## copper(I) sulfate (Cu2SO4) (I41/a)
r²SCAN+U+rVV10 results
net magnetic moment μ: 0.00 μ_B/atom

## PbGeS4 (P21/c)
r2SCAN results
net magnetic moment μ: 0.00 μ_B/atom

## Mg2Ag2SrLi4Na3Te8 (C2)
r2SCAN results
net magnetic moment μ: 0.00 μ_B/atom

## Pd5Be4P (R-3m)
r2SCAN results
net magnetic moment μ: 0.00 μ_B/atom

## Ru2Nb3O10 (P42/mnm)
r2SCAN results
remark: the magnetic order is undecided
net magnetic moment μ: 0.07 μ_B/atom

## Cd3C2O6 (R-3c)
r2SCAN results
net magnetic moment μ: 0.00 μ_B/atom

## Y7GeW8O32 (P1)
r²SCAN+U results
remark: the magnetic order is undecided
net magnetic moment μ: 0.02 μ_B/atom

## Sc2La2Sr2GeSiO12 (R3)
r2SCAN results
net magnetic moment μ: 0.00 μ_B/atom

## mercury platinum sulfide HgPtS2 (P21/c)
r²SCAN+rVV10 results
net magnetic moment μ: 0.00 μ_B/atom

## Rh3In2Al (P2/m)
r2SCAN results
net magnetic moment μ: 0.00 μ_B/atom

## Ti9Ge2N8 (P63/mmc)
r2SCAN results
net magnetic moment μ: 0.00 μ_B/atom

## Th2TiN4 (Cmce)
r2SCAN results
net magnetic moment μ: 0.00 μ_B/atom

## beryllium bicarbonate (Be(HCO3)2) (P4122)
r²SCAN+rVV10 results
net magnetic moment μ: 0.00 μ_B/atom

## TiTa11WSi3B14 (Pmmn)
PBEsol results
net magnetic moment μ: 0.00 μ_B/atom

## radium tin telluride RaSn12Te13 (R-3)
r²SCAN+rVV10 results
net magnetic moment μ: 0.00 μ_B/atom

## scandium tantalum carbide ScTaC (R-3m)
r2SCAN results
net magnetic moment μ: 0.00 μ_B/atom

## Na21Sr2O(CN2)11(NH2) (Cm)
r²SCAN+rVV10 results
net magnetic moment μ: 0.00 μ_B/atom

## Al6In6SbAs11 (P1)
r²SCAN+rVV10 results
net magnetic moment μ: 0.00 μ_B/atom

## Ta4In11Sc12CsSe36 (C2/m)
r²SCAN+rVV10 results
net magnetic moment μ: 0.00 μ_B/atom

## HgAl2S4 (P-42c)
r²SCAN+rVV10 results
net magnetic moment μ: 0.00 μ_B/atom

## Sn5Ca10Ba4Cs5As4 (P4mm)
r²SCAN+rVV10 results
remark: the magnetic order is undecided
net magnetic moment μ: 0.03 μ_B/atom

## Y7Li3Ge2S8 (P1)
r2SCAN results
net magnetic moment μ: 0.00 μ_B/atom

## sodium technetium oxide NaTcO3 (P21/m)
r2SCAN results
net magnetic moment μ: 0.00 μ_B/atom

## Cs3Na9B4O12 (Cm)
r2SCAN results
net magnetic moment μ: 0.00 μ_B/atom

## SnCr3C6SbTe2 (P3m1)
r2SCAN results
remark: the magnetic order is undecided
net magnetic moment μ: 0.18 μ_B/atom

## magnesium iridium boride MgIrB (P6222)
r2SCAN results
net magnetic moment μ: 0.00 μ_B/atom

## SRO (SrRuO3) (P-6m2)
r2SCAN results
net magnetic moment μ: 0.00 μ_B/atom
observed: SrRuO3 (orthorhombic distorted perovskite (GdFeO3 type), Pnma): saturation moment per atom 0.28 μB (high-field magnetization)

## yttrium hafnium antimonide YHfSb (P4/nmm)
r2SCAN results
net magnetic moment μ: 0.00 μ_B/atom

## gold (Au) (Fm-3m)
r2SCAN results
net magnetic moment μ: 0.00 μ_B/atom

## strontium metasilicate (SrSiO3) (P63/mmc)
r2SCAN results
net magnetic moment μ: 0.00 μ_B/atom

## lithium praseodymium neodymium telluride Li2PrNdTe4 (P2/m)
r2SCAN results
remark: 4f moments left out
net magnetic moment μ: 0.00 μ_B/atom

## molybdenum trioxide (MoO3) (P21212)
r2SCAN results
net magnetic moment μ: 0.00 μ_B/atom